DFT results

Compound, Space group, System, measured, Method, Remark, Result
tetragonal FeRb2Cl4, I4/mmm, "bands: pbesol, kelvin: 600", -, "PBEsol+DMFT on the frontier bands at 600 K, paramagnetic", -, Eg from paramagnetic frontier-band DMFT 3.1 eV; screened local moment along a single axis in paramagnetic frontier-band DMFT 4 Bohr magnetons
orthorhombic MoAlRbI7, Cmc21, transition: Néel, -, r²SCAN+rVV10 fit to orders, -, mean-field Néel temperature T_N from energy mapping 843 K; Curie-Weiss temperature from energy mapping -940 K; magnon band width W_mag (fit to spin configurations) 182 meV; spin-wave velocity vsw from exchange constants fitted to different magnetic orders 91.8 km/s
tetragonal TiLiF4, I41/a, -, -, r²SCAN+U, -, V/N 10 Å³/atom
monoclinic BeNa2SiO4, Pc, -, -, DD-r²SCANH, -, Eg^dir − Eg (DD-r2SCANH) 0.08 eV
hexagonal MgPtC2N2, P63/mmc, -, -, r²SCAN, -, V/N 12 Å³/atom
orthorhombic TaO2Cl, Cmcm, -, -, Slack's formula on r²SCAN+rVV10's elastic constants, -, κ_lat at 300 K from Slack's equation 3.9 W m-1 K-1
orthorhombic SnBr2, Pnma, anion: Br, -, r²SCAN+rVV10, -, hydrolysis energy (forming HBr) 0.60 eV per H₂O
trigonal AuK2As, P-3m1, -, -, r²SCAN+rVV10, -, volumetric mass density 4.97 g cm⁻³; decomposition energy (negative if stable) 65 meV per atom; E_coh 2.72 eV per atom
cubic AgPdTb2, Fm-3m, -, -, GGA-PBE, -, V/N 23 Å³/atom
UCuSn, P63/mmc, -, -, GGA-PBE, -, V/N 20 Å³/atom
chalcopyrite AlAgS2, -, -, -, r²SCAN, -, K0 70 GPa
hexagonal CoBO3, P63/m, -, -, r²SCAN+U, -, shear modulus 72 GPa; E 175 GPa
LiLuOF2, Cmcm, -, -, r²SCAN, -, volumetric mass density 6.97 g cm⁻³; decomposition energy (negative if stable) 69 meV per atom; E_coh 5.79 eV per atom
cubic Ti3Te, Pm-3n, -, -, r²SCAN, -, "largest atomic magnetic moment 0.32 Bohr magnetons; spontaneous magnetization 0.23 T; magnitude of the spin polarisation of the Fermi-level density of states 28 %; lowest energy among non-FM spin configurations, referenced to FM 1 meV per magnetic atom"
tetragonal PdCu2Sr2O4Cl2, I4/mmm, -, -, r²SCAN+rVV10, -, volumetric mass density 4.93 g cm⁻³; decomposition energy (negative if stable) 80 meV per atom; E_coh 4.54 eV per atom
NaCrSe2, R-3m, -, "ordered moment 2.3 μB (for Cr, neutron diffraction), saturation moment per atom 0.75 μB (single crystal, in a saturating field, 2 K, SQUID magnetometry)", r²SCAN+rVV10, the magnetic order is undecided, "largest atomic magnetic moment 2.96 Bohr magnetons; spontaneous magnetization 0.43 T; lowest energy among non-FM spin configurations, referenced to FM 0.0 meV per magnetic atom"
cubic LuN, Fm-3m, -, formation enthalpy -339 kJ/mol (rock salt), HSE, -, E_form -1.9 eV per atom
monoclinic RuNaTeO6, P2/c, -, -, r²SCAN+rVV10, -, V/N 13 Å³/atom
LiAlH4, I-4, -, -, r²SCAN, -, magnetization M 0.0 μ_B/atom
Li2ZnB2O5, P1, -, -, r²SCAN, -, V/N 10 Å³/atom
cubic Bi4Ni3Ac3, I-43d, -, -, r²SCAN, the magnetic order is undecided, "largest atomic magnetic moment 0.11 Bohr magnetons; spontaneous magnetization 0.02 T; magnitude of the spin polarisation of the Fermi-level density of states 31 %; lowest energy among non-FM spin configurations, referenced to FM 1 meV per magnetic atom"
tetragonal SnIr2KSb, P4/nmm, -, -, r²SCAN, -, magnetization M 0.0 μ_B/atom
orthorhombic Rh2Ru2LaCa, Imm2, -, -, r²SCAN, -, V/N 18 Å³/atom
cubic Mg4P2Te, Fd-3m, -, -, HSE, -, computed E_gap 2.2 eV
rhombohedral RuCrCa2O6, R-3, -, -, r²SCAN, -, V/N 11 Å³/atom
orthorhombic Ca3As4, Ibam, -, -, r²SCAN, -, volumetric mass density 4.04 g cm⁻³; decomposition energy (negative if stable) 17 meV per atom; E_coh 3.63 eV per atom
Tl2MoBr4, P4/mmm, -, -, r²SCAN+U, -, magnetization M 0.0 μ_B/atom
tetragonal Ta3Ti2C3N2, I4/mmm, -, -, r²SCAN, -, volumetric mass density 11.08 g cm⁻³; decomposition energy (negative if stable) 44 meV per atom; E_coh 7.71 eV per atom; DOS(EF) 0.36 per eV per atom
cubic ordered EuCd0.5Zn0.5, Fm-3m, -, -, r²SCAN, -, shear modulus 22.7 GPa; E 56.2 GPa
monoclinic MnC2O5, C2, -, -, GGA-PBE, -, "largest atomic magnetic moment 3.98 Bohr magnetons; spontaneous magnetization 0.00 T; lowest energy among non-FM spin configurations, referenced to FM -10 meV per magnetic atom"
TlTa2O4F3, I4/mcm, -, -, r²SCAN+rVV10, -, E_form -3.0 eV per atom
cubic WTl2O4, Fd-3m, -, -, r²SCANh, -, computed E_gap 2.6 eV